First-principles data

crystal	space group	case	theory	remark	result	experiment
Zr3Ge4	Cmcm	+2% biaxial strain in the (100) plane	rMS-RPBEl	-	mean density of states in a window of roughly ±0.4 eV centred on EF 0.421 states/eV per atom	-
cubic TiMnRuAl	F-43m, no. 216	parallel spins	BLYP	-	net magnetic moment μ 0.5 μ_B/atom	-
RuPd2NiSi4	Pm	+0.5% uniaxial strain along [010]	hybrid DFT (HSE06)	-	theoretical Eg 0.0 eV	-
Cd4Mg3ZnS2Te6	Cm	+3% shear strain between [010] and [100]	vdW-DF-C09	-	direction-averaged hole mass mh (harmonic mean) 0.310 m_0	-
triclinic C7H5Br2NO2	P-1, no. 2	-	r2SCAN+D3(BJ)	-	atomic volume 12 Å3/atom	volume 12.35 Å³/atom (293 K, diffraction)
τ-MnAl	P4/mmm	-	DFT (r2SCAN)	-	a 2.717 angstrom; c lattice constant 3.640 angstrom; crystal density 5.063 g/cm³; mean distance to the closest neighbouring atom 2.646 angstrom	a = 2.77, c = 3.54 Å (τ, tetragonally distorted CsCl type); MnAl (τ (L1_0), P4/mmm): density 5.2 g/cm³
monoclinic C8H18N2O4	C2/m, no. 12	at 1.5 GPa	HSE06+D3(BJ)	-	atomic volume 8 Å3/atom	C8H18N2O4 (C2/m) at ambient pressure: volume 8.38 Å³/atom (298 K, diffraction)
TaFe2	Fd-3m	-	r2SCAN+rVV10	-	mean density of states in a window of roughly ±0.2 eV centred on EF 0.973 states/eV per atom; spin polarization around the Fermi energy 35.19 %; maximum spin magnetic moment on a single atom 2.340 μB	-
orthorhombic MoTiSe4	Cmmm, no. 65	-	DFT (r2SCAN)	-	ΔHf -0.7 eV/atom	-
orthorhombic ZrS3	Cmcm, no. 63	+1% [001] uniaxial strain	rev-vdW-DF2	-	strain energy 0.836 meV/atom; longitudinal stress in uniaxial tension (+) or compression (−) 1.348 GPa	-
triclinic C2H5N11O2	P-1, no. 2	-	r2SCAN+D3(BJ)	-	theoretical direct band gap 2.250 eV	-
monoclinic Cu2SiSe3	P21/c, no. 14	-1.5% (001) biaxial strain	DFT (PBEsol)	doubtful	direction-averaged hole mass mh (harmonic mean) 0.961 m_0	-
tetragonal Rh2CoSb	-	-	DFT (PBEsol)	-	atomic volume 14 Å3/atom	-
orthorhombic IrAl2BiO8	Cmmm, no. 65	using the IrIn2BiO8 cell parameters	rSCAN	-	maximum spin magnetic moment on a single atom 1.091 μB	-
orthorhombic MnCo2B4	Immm, no. 71	-	DFT (PBEsol)	-	crystal density 6.863 g/cm³; mean distance to the closest neighbouring atom 1.888 angstrom; a 2.899 angstrom; lattice constant b 2.951 angstrom; c lattice constant 12.22 angstrom; mean distance d_avg of the 7 nearest atoms from the Co site 2.076 angstrom	-
tetragonal Mn2PtPdNi2	P4/mmm, no. 123	at 2 GPa	MGGAC	-	mean density of states in a window of roughly ±0.2 eV centred on EF 0.492 states/eV per atom; spin polarization around the Fermi energy -39.14 %; maximum spin magnetic moment on a single atom 3.908 μB	-